Calculated properties

compound	space group	case	experiment	functional	remark	result
Ga3PAsSb	P3m1	Si substituting for Sb, 1 in 4	-	PBEsol	-	a 4.002 Å; lattice constant c 9.955 Å; average of the 4 shortest interatomic distances from the doping site 2.374 Å; change in average atomic volume -2.848 %
rhombohedral antimony (0001) surface	-	14.7 Å thick layer	Sb (rhombohedral, R-3m): work function = 4.55 eV	PBEsol	-	work function φ 4.25 eV
MoW	Imma	-	-	r²SCAN	-	a 3.161 Å; b-axis length 4.475 Å; lattice constant c 8.951 Å; mass density 14.68 g/cm3; mean NN distance 2.739 Å; shortest interatomic contact 2.739 Å
α-CsCl	Pm-3m	(110) surface, 8.6 Å film	bulk CsCl (Pm-3m): band gap = 8.3 eV	TPSS	-	calculated Eg 4.61 eV
Sc2Al	P63/mmc	-	-	r²SCAN	-	mean atomic volume 21.3 Å3/atom
WMoZnCdO₈	P2	-	-	PBE	doubtful: it includes the strain energy of another functional's geometry	ΔHf -1.80 eV atom⁻¹
SiGe7	P-42m	neutral Si vacancy, under -1.5% of biaxial strain in the (001) plane, 32-atom cell, Ge-rich	-	r²SCAN	doubtful: it includes the strain energy of another functional's geometry	formation energy E_f 3.21 eV
ZrCaSi₂ (010) surface	Amm2	4.1 Å thick layer	-	r²SCAN	doubtful: it includes the strain energy of another functional's geometry	surface energy γ 1.54 J m-2
Sn₃Si₅	Pm	point defect B_Si (site 10 of 10), x_B = 5%	-	r²SCAN	-	a 7.133 Å; b-axis length 4.059 Å; lattice constant c 13.71 Å; average of the 4 shortest interatomic distances from the doping site 2.242 Å; change in average atomic volume -2.766 %
TiVO4	Pmn21	(100) surface, 3.7 Å film	-	MACE-MPA-0 (machine-learned potential)	-	surface energy γ 0.37 J m-2
Ti₂ZrN₃	P3̄m1	-	-	PBEsol	-	mean atomic volume 10.1 Å3/atom
GaAlYN₃	Cc	-	-	r2SCAN+rVV10	-	calculated Eg 2.79 eV
C16 NiZr₂ (101) surface	-	4.1 Å thick layer	-	PBE	-	mean NN distance 2.521 Å; slab thickness between the outermost nuclei 2.446 Å; shortest interatomic contact 2.447 Å
Sc₂InN₃ (001) surface	Immm	9.6 Å thick layer	-	WC	-	calculated smallest direct gap 0.743 eV
CrAuO₂	R3̄m	-	-	r²SCAN	-	calculated width of the largest electronic gap close to EF 1.256 eV; calculated energy of the lowest unoccupied state relative to the highest occupied state 1.256 eV
NiP	Pbca	(010) surface, 3.4 Å film	-	MACE-MPA-0 (machine-learned potential)	-	surface energy γ 0.70 J m-2
Ca2FeO3Cl	P4/nmm	sheet, 2 layers	bulk Ca2FeO3Cl (P4/nmm): band gap = 2.19 eV (ellipsometry)	r2SCAN+rVV10	-	calculated Eg 0.00 eV
ZrHfH₄ (010) surface	C2/m	7.0 Å thick layer	-	r²SCAN	-	work function φ 2.86 eV
MoTaSe₄	P6̄m2	point defect Te_Se (next to 3 Ta), substituted fraction x = 1/16	-	optB86b-vdW	doubtful: it includes the strain energy of another functional's geometry	substitution energy E_sub 0.92 eV
NiZrP2	P4/nmm	(100) surface, 7.2 Å film	-	LDA	-	density of states within about 0.2 eV of the Fermi energy 0.665 states/eV per atom
GaScO₃	C2/m	-	-	PBEsol	-	a 12.80 Å; b-axis length 3.165 Å; lattice constant c 5.941 Å; lattice angle β of the conventional cell 102.3 degrees
La₂PN	P4/mmm	-	-	PBE	-	mass density 5.695 g/cm3; mean NN distance 2.862 Å; average bond length from N to its 6 closest atoms 2.866 Å; average bond length from P to its 6 closest atoms 2.866 Å
SnSeTe (112̄0) surface	P3m1	4.1 Å thick layer	-	r²SCAN	-	work function φ 4.83 eV
TiHf₃O₈	Fmm2	-	-	PBEsol	-	a 7.049 Å; b-axis length 7.049 Å; lattice constant c 10.29 Å